DFT results

With r²SCAN+rVV10, we obtain for OSbSe<sub>2</sub>Y [P4/nmm] an electric field gradient V<sub>zz</sub> at O of 0.55 ×10²¹ V/m², a η of the EFG at O of 0.00, an unsigned quadrupole coupling constant (QCC) of O of 0.341 MHz and a highest O NQR frequency of 0.102 MHz.

With r2SCAN meta-GGA, we obtain for Sc2RuAu [P4/mmm] an optical dielectric constant (real part, 633 nm) of -1.5 and an ε<sub>2</sub> at 633 nm of 14.

Calculations on CaNi<sub>2</sub>Zn<sub>10</sub> [Fmmm] with r2SCAN meta-GGA yield an ω<sub>p</sub> of 4.98 eV, a root-mean-square Fermi velocity of 6.09 ×10⁵ m/s, an electrical resistivity times electron MFP of 13.3 ×10⁻¹⁶ Ω m², a smallest intraband plasma frequency of 4.87 eV, a ħω_p (max) of 5.12 eV and a resistivity–mean free path product along the best axis of 12.7 ×10⁻¹⁶ Ω m².

With r2SCAN meta-GGA, we obtain for LaAu2In4 [Pnma] a theoretical E<sub>g</sub> (with SOC) of 0.00 eV. Experiment gives it a band gap of 0 eV (a metal, no gap).

Calculations on NaAgF3 [P21/c] with r2SCAN meta-GGA yield a theoretical electronic band gap of 0.8 eV.

Calculations on CuITe<sub>2</sub> [P2<sub>1</sub>/c] with r²SCAN+SOC yield a valence-band spin splitting of 0.00 meV, a VB spin-splitting coefficient α of 0.00 eV Å, a conduction band spin-splitting energy of 0.00 meV and a spin-splitting strength α in the conduction band of 0.00 eV Å.

Calculations on RbPb [I41/acd] with r2SCAN meta-GGA yield a compression modulus of 12 GPa.

Calculations on Hf3CoAl3Ge2 [P-62m] with r2SCAN meta-GGA yield an ω<sub>p</sub> of 3.13 eV, a root-mean-square Fermi velocity of 4.08 ×10⁵ m/s, an electrical resistivity times electron MFP of 21.9 ×10⁻¹⁶ Ω m², a smallest intraband plasma frequency of 2.86 eV, a ħω_p (max) of 3.25 eV and a resistivity–mean free path product along the best axis of 20.9 ×10⁻¹⁶ Ω m².

With r2SCAN meta-GGA, we obtain for GaNSbY<sub>4</sub> [Cmcm] a ρ × λ (worst axis) of 45.0 ×10⁻¹⁶ Ω m² and a spin polarization of the current of 15 %.

With r2SCAN meta-GGA, we obtain for MgPd2Ga [Fm-3m] a formation energy per atom of -0.7 eV/atom.

With r2SCAN meta-GGA, we obtain for Ag3Sn [I4/mmm] a wavelength of the dip in reflectivity of 580 nm and a dip reflectance of 61 %.

Calculations on KO<sub>3</sub>RbTi [P2<sub>1</sub>/m] with r2SCAN meta-GGA yield a mean atomic volume of 17 Å³/atom.

With r²SCAN+U, we obtain for BaCeO<sub>5</sub>Ti<sub>2</sub> [P4/mmm] a mean atomic volume of 13 Å³/atom.

Calculations on zinc thioaluminate [I-42m] with r2SCAN meta-GGA yield a m<sub>h</sub>* (ab plane) of 0.82 m₀ and a hole mass parallel to the c-axis of 2.8 m₀.

With r2SCAN meta-GGA, we obtain for In<sub>2</sub>NiSc [I4/mmm] an electron occupation of the 5p subshell per indium atom of 2.2 and an E<sub>F</sub>-referenced center of mass of the occupied In 5p partial DOS of -3.19 eV.

With r²SCAN+rVV10, we obtain for BaCaInN [Cmcm] an unsigned quadrupole coupling constant (QCC) of Ca of 3.79 MHz, a highest Ca NQR frequency of 0.751 MHz, an electric field gradient V<sub>zz</sub> at In of 21.5 ×10²¹ V/m², a η of the EFG at In of 0.18, an unsigned quadrupole coupling constant (QCC) of In of 401 MHz and a highest In NQR frequency of 66.6 MHz.